Calculated properties

hybrid DFT (HSE06) predicts that Sc₂ZnAl₃ [P6₃/mmc, No. 194] has a calculated band gap of 0.00 eV.
DFT (r2SCAN) gives KFeCl₃ [C2/m, No. 12] (remark: doubtful: the run may have ended in a false, metastable or unconverged electronic or spin state) a calculated band gap of 0.19 eV.
DFT-PBEsol predicts that the (101̄0) surface plane of Hf₂CrB₆ [P6/mmm, No. 191] (slab thickness = 13.8 Å) has a calculated band gap of 0.00 eV.
DFT-PBEsol gives ordered Zn₀.₅Cd₀.₃Hg₀.₂Se₀.₂Te₀.₈ [Pm, No. 6] (remark: doubtful: the gap is so narrow that the bands may be crossed or inverted) a calculated band gap of 0.06 eV.
hybrid DFT (HSE06) predicts that the (001) surface of Na2ThAg2Se4 [C2/m] (6.9 Å film) has a calculated band gap of 2.12 eV.
hybrid DFT (HSE06) gives CuHg₃Co₄S₈ [R3̄m, No. 166] a calculated band gap of 0.00 eV.
hybrid DFT (HSE06) predicts that Cs2RuF2I4 [I4/mmm] has a calculated band gap of 1.80 eV.
HISS gives a (100)-oriented film of NiS₂ (about 9 Å thick, with oxygen in place of the outermost sulfur) a calculated band gap of 0.00 eV.
r²SCAN+SOC predicts that Ba3Au4Cu2 [C2/m] has a calculated band gap of 0.00 eV.
hybrid DFT (HSE06) gives Ni₈SnAs₂ [P1̄, No. 2] a calculated band gap of 0.00 eV.
AM05 predicts that HfNbTi₂O₈ [Cmmm, No. 65] has a calculated band gap of 0.00 eV.
In the lab, UPS (P4/nmm) shows a band gap of 0 eV (a metal, no gap). hybrid DFT (HSE06) predicts that UPS [P4/nmm, No. 129] has a calculated band gap of 0.00 eV.